| Crystal | Space group | System | Theory | Remark | Result | measured |
|---|---|---|---|---|---|---|
| Si$_{3}$Ge$_{2}$Sn | P3m1, #156 | - | DFT (r2SCAN) | doubtful: it includes the strain energy of another functional's geometry | formation energy 0.11 eV/atom | - |
| In$_{4}$Al$_{3}$GaSe$_{12}$ | R3, #146 | neutral vacancy on the In sublattice (V$_{\mathrm{In}}$) (site 3 of 4), 40-atom cell | DFT (PBE) | - | average displacement of first-nearest-neighbor atoms away from the defect site -0.133 Å; maximum host-atom displacement Δr$_{max}$ 0.274 Å | - |
| NaAg$_{2}$ | Fd$\bar{3}$m, #227 | Na-site In (In$_{\mathrm{Na}}$), 1 in 8 | DFT (PBE) | - | energy of substitution 0.36 eV | - |
| BiSb3SeSTe4 | - | 2D form | DFT (PBEsol) | doubtful | m$_{h}$* (harmonic average over directions) 0.516 m_0 | - |
| BiScSTe$_{2}$ | R3m, #160 | 2D slab, 1 layer | PBE+D3(BJ) | - | m$_{h}$* (harmonic average over directions) 0.383 m_0 | - |
| Hg$_{3}$AsSe$_{3}$SI | P6$_{3}$mc, #186 | 2D slab, 1 layer | PBE+D3(BJ) | - | m$_{h}$* (harmonic average over directions) 0.517 m_0 | - |
| Bi$_{3}$SbTe$_{6}$ | Pm, #6 | 2D slab, 1 layer | r2SCAN+rVV10 | - | cleavage energy E$_{cl}$ 0.29 J/m^2 | - |
| scheelite-type HfSiO4 | I41/a | (001) surface, 5.3 Å film | DFT (PBE) | - | surface energy per unit area 0.87 J/m^2 | - |
| Cs$_{2}$KTeH | P4/mmm, #123 | - | PBE0 | - | calculated band-gap energy 3.09 eV | - |
| In4AlAs5 | Cm | (010) surface, 4.3 Å film | hybrid DFT (HSE06) | - | valence band maximum below the vacuum level 5.62 eV | - |
| Ti$_{2}$Pt$_{2}$GeSi | R3m, #160 | neutral vacancy on the Ge sublattice (V$_{\mathrm{Ge}}$), 24-atom cell, from the pure elements | DFT (LDA) | doubtful: it includes the strain energy of another functional's geometry | formation energy 4.27 eV | - |
| Nb$_{2}$CN | P$\bar{3}$m1, #164 | neutral native N interstitial (N$_{\mathrm{i}}$), 36-atom cell, from the pure elements | DFT (r2SCAN) | doubtful: it includes the strain energy of another functional's geometry | formation energy 4.01 eV | - |
| MoP$_{2}$ | Cmc2$_{1}$, #36 | (010)-oriented surface, 11.1 Å film | DFT (PBE) | - | density of states N(E) averaged over approximately E$_{F}$ ± 0.2 eV 0.254 states/eV per atom | - |
| rh-In$_{2}$O$_{3}$ | - | - | DFT (PBEsol) | doubtful | m$_{h}$* (harmonic average over directions) 1.628 m_0 | - |
| InAl2N2As | P3m1 | (11-20) surface, 8.7 Å film | DFT (PBEsol) | - | density of states N(E) averaged over approximately E$_{F}$ ± 0.2 eV 0.066 states/eV per atom | - |
| TiNbRu$_{2}$ | Fm$\bar{3}$m, #225 | (110)-oriented surface, 4.4 Å film | optB88-vdW | - | work function φ 4.13 eV | - |
| Mg2GeSiO6 | R3 | neutral Mg-on-Ge antisite, 40-atom cell, from the pure elements | r2SCAN+rVV10 | doubtful: it includes the strain energy of another functional's geometry | formation energy 2.74 eV | - |
| InAlO$_{3}$ | P6$_{3}$/mmc, #194 | (10$\bar{1}$0)-oriented surface, 8.5 Å film | r2SCAN+rVV10 | - | valence band maximum below the vacuum level 5.94 eV | - |
| Hf$_{2}$Ti$_{2}$NbN$_{5}$ | Imm2, #44 | (010)-oriented surface, 8.8 Å film | DFT (PBEsol) | - | avg. NN distance r$_{NN}$ 2.121 Å; geometric slab thickness excluding atomic radii 6.926 Å; shortest interatomic distance d$_{min}$ 2.047 Å | - |
| FeCoMnNi | P4mm, #99 | - | DFT (PBE) | - | unit-cell edge length a 2.888 Å; cell length c 5.704 Å; density 7.973 g/cm³; avg. NN distance r$_{NN}$ 2.475 Å; shortest interatomic distance d$_{min}$ 2.451 Å | - |
| post-perovskite CaIrO$_{3}$ | - | - | DFT (r2SCAN) | - | unit-cell edge length a 3.171 Å; unit-cell edge length b 9.771 Å; cell length c 7.301 Å | a = 3.147, b = 9.859 Å (post-perovskite, Cmcm setting, diffraction, on the paper's own axes) |
| HfTaC$_{2}$ | P4/mmm, #123 | - | DFT (r2SCAN) | - | unit-cell edge length a 3.213 Å; cell length c 4.537 Å | - |
| CsCl-type MgLu | - | neutral vacancy on the Lu sublattice (V$_{\mathrm{Lu}}$), 32-atom cell, Mg-rich | DFT (r2SCAN) | - | formation energy 1.54 eV | - |
| Al$_{6}$Co$_{2}$Ni | P$\bar{3}$1m, #162 | - | PET-OMat-S (machine-learned potential) | - | formation energy -0.24 eV/atom | - |
| ZnCdGa$_{4}$O$_{8}$ | F$\bar{4}$3m, #216 | - | GFN1-xTB (tight binding) | - | S-wave velocity of the polycrystalline material 2.277 km/s; Debye characteristic temperature from elastic data 333.8 K | - |
| NaLiZrMoO6 | R3 | - | DFT (PBE) | - | mean atomic volume 11.8 Å3/atom | - |
| HfZrSi$_{2}$O$_{8}$ | I$\bar{4}$m2, #119 | Si-site Ga (Ga$_{\mathrm{Si}}$) (site 2 of 2), 16.7% Ga | DFT (PBEsol) | - | unit-cell edge length a 6.608 Å; cell length c 6.066 Å; average bond length at the dopant site (4 nearest neighbors) 1.797 Å; per-atom volume change ΔV/V$_{0}$ 1.907 % | - |
| GeSiO4 | Cmmm | Fe substituting for Si, 1 in 4 | DFT (PBE) | - | total spin magnetic moment of the cell 2 Bohr magnetons; max. atomic spin moment m$_{s}$ 1.618 Bohr magnetons | - |
| Ba2ZrNbO6 | P4/mmm | neutral Li interstitial, 30-atom cell | DFT (PBE) | - | maximum host-atom displacement Δr$_{max}$ 0.325 Å | - |
| Pb$_{6}$SSe$_{2}$Te$_{3}$ | C2/m, #12 | (010)-oriented surface, 19.9 Å film | DFT (PBEsol) | - | electron affinity (EA) 4.28 eV | - |
| Heusler ZrCu$_{2}$Al | - | (110)-oriented surface, 8.7 Å film | DFT (PBEsol) | - | surface energy per unit area 1.93 J/m^2 | - |
| WMo | Cmmm | (100) surface, 4.8 Å film | DFT (PBE) | - | work function φ 4.10 eV | - |